Computed values

Cu3TeS3Cl [R3m, No. 160], -0.8% isotropic strain within the (10-10) plane by DFT-PBE → cell length c 10.25 Å, D_calc 4.569 g/cc, ⟨d_NN⟩ 2.325 Å, shortest center-to-vertex distance in the Cl coordination polyhedron 2.462 Å, longest Cl bond length in the first coordination shell 2.467 Å, relative change in the (10-10) interplanar spacing 0.700 % [observed: unstrained Cu3TeS3Cl (R3m): a = 7.35, c = 10.387 Å (diffraction)]
thorium monosilicide [P63/mmc, No. 194], starting prototype: NiAs by MACE-MPA-0 (machine-learned potential) → V/N 27.9 Å³/atom [observed: ThSi (Pnma): volume = 24.08 Å³/atom (diffraction)]
ScBO3 [Pmmn] by MACE-MPA-0 (machine-learned potential) → Hill-averaged shear modulus G_H 31.35 GPa, VRH-averaged elastic modulus E 87.01 GPa, Hill-averaged Poisson ratio 0.388, polycrystalline longitudinal sound velocity 7.323 km s⁻¹, polycrystalline transverse sound velocity 3.135 km s⁻¹, Debye temperature from elastic constants 477.1 K
Ni9GaAl2 [P4/mmm], +3% uniaxial strain along [100] by DFT-PBE → total magnetic moment per atom 0.18 μ_B/atom
Pb3HfNb2O9 [Cmmm] by WC → V/N 13.5 Å³/atom
vacancy-ordered double perovskite WRb2Cl6, -3% biaxial strain in (111), no Poisson relaxation by DFT-PBEsol → density of states within about 0.2 eV of the Fermi energy 1.038 states/eV per atom, energy relative to the unstrained structure 8.459 meV/atom, direction-averaged in-plane stress σ_ip (positive for tension) -1.558 GPa
Pd5PtSi3 [Amm2, No. 38], ε = +2.25% along [001], all other strain components zero by DFT-PBE → ⟨d_NN⟩ 2.490 Å, shortest center-to-vertex distance in the Pt coordination polyhedron 2.421 Å, longest Pt bond length in the first coordination shell 2.500 Å
molybdenum mononitride [P63/mmc, No. 194] by DFT-PBE → unit-cell edge length a 2.861 Å, cell length c 11.40 Å, D_calc 9.033 g/cc, ⟨d_NN⟩ 2.167 Å [observed: MoN (hexagonal): density = 9.2 g/cm³ (298 K)]
NiRu [P4/mmm, No. 123], strained +4.5% in shear between [001] and [100] by r2SCAN+rVV10 → density of states within about 0.2 eV of the Fermi energy 1.209 states/eV per atom, average Fermi velocity 4.097 10⁵ m/s, energy relative to the unstrained structure 14.72 meV/atom, shearing stress 8.782 GPa
delta-tungsten mononitride, -1.5% biaxial strain in (11-20), no Poisson relaxation by DFT-PBEsol → lowest Γ-point phonon frequency excluding acoustic modes (imaginary reported as negative) 513.1 cm-1
Al2CS [R3m, No. 160], +2% uniaxial strain parallel to [11-20] by DFT-PBE → energy relative to the unstrained structure 3.642 meV/atom, uniaxial normal stress (compression negative) 3.616 GPa
ordered Rb0.5K0.5CdF3 [Fm-3m, No. 225] by HSE06@PBE → calculated energy gap 5.03 eV
β-tin silicon, +2.4% uniaxial strain parallel to [110] by DFT-PBEsol → density of states within about 0.2 eV of the Fermi energy 0.361 states/eV per atom, average Fermi velocity 12.77 10⁵ m/s, uniaxial normal stress (compression negative) 3.781 GPa
CrTi2HfN4 [Pmmm], +1% biaxial strain in the (001) plane by rVV10 → density of states within about 0.2 eV of the Fermi energy 0.410 states/eV per atom, near-E_F spin polarization -7.61 %, max. atomic spin moment m_s 2.027 Bohr magnetons
ordered Ga0.25Al0.75N [Pmm2, No. 25] by DFT-r2SCAN → ΔH_f -1.27 eV/atom
TaHgPb3P4 [P-43m, No. 215], at 8 gigapascals by rev-vdW-DF2 → density of states within about 0.2 eV of the Fermi energy 0.410 states/eV per atom
ZnSnS2 [R3m, No. 160] by rev-vdW-DF2 → effective mass of electrons 0.44 m₀
ordered W0.5Mo0.5S2, nanosheet, +2.25% in-plane biaxial strain by DFT-PBEsol → ionization energy 5.77 eV
SnGeSi [P3m1, No. 156], -2% uniaxial strain parallel to [11-20] by DFT-r2SCAN → V/N 25.4 Å³/atom
titanium disulfide, nanosheet by PET-OMat-S (machine-learned potential) (remark: without LO-TO splitting) → highest phonon wavenumber at q = 0 (without LO–TO splitting) 371 cm-1
copper cobalt sulfide [Fd-3m, No. 227] by DFT-PBE → V/N 15.2 Å³/atom [observed: volume = 15.14 Å³/atom (diffraction)]
PdAuSn8 [C222], +1.6% biaxial strain in the (010) plane, other dimensions held by DFT-PBEsol (remark: doubtful) → energy relative to the unstrained structure 4.974 meV/atom
SrCaSn2O6 [P4/mmm] by rSCAN → calculated E_g (direct) 3.334 eV
WGa2B2 [Imm2], on the lattice of CrGa2B2 by DFT-PBE → ⟨d_NN⟩ 2.015 Å, average distance from the W site to its 10 nearest neighbors 2.474 Å
lithium osmate [R-3c, No. 167], +3% isotropic strain within the (10-10) plane by DFT-PBEsol → V/N 10.1 Å³/atom
Al9Co2Eu [P6/mmm, No. 191], +3% uniaxial strain parallel to [1-100] by DFT-PBE → calculated energy gap 0.00 eV
zincblende boron antimonide by DFT-r2SCAN → V/N 18.1 Å³/atom
ordered Cd0.5Zn0.5S [P3m1, No. 156], fixed CdZnSe2 cell by PET-OMAD-S (machine-learned potential) → single-crystal elastic constant C44 21.53 GPa, Hill-averaged Poisson ratio 0.226, polycrystalline longitudinal sound velocity 4.045 km s⁻¹, polycrystalline transverse sound velocity 2.406 km s⁻¹, Debye temperature from elastic constants 270.6 K
V12AlSn3 [Pmmm], at 10 GPa by DFT-r2SCAN (remark: doubtful) → density of states within about 0.4 eV of the Fermi energy 1.112 states/eV per atom
GaCsOSe [Pmm2, No. 25] by DFT-PBEsol → ΔH_f -1.09 eV/atom
SnTi2Sr3O9 [P4/mmm, No. 123] by MACE-MPA-0 (machine-learned potential) (remark: without LO-TO splitting) → highest phonon wavenumber at q = 0 (without LO–TO splitting) 751 cm-1
ScYSi2O7 [C2, No. 5], ε = +2% along [100], all other strain components zero by DFT-PBEsol → ε_s 10.6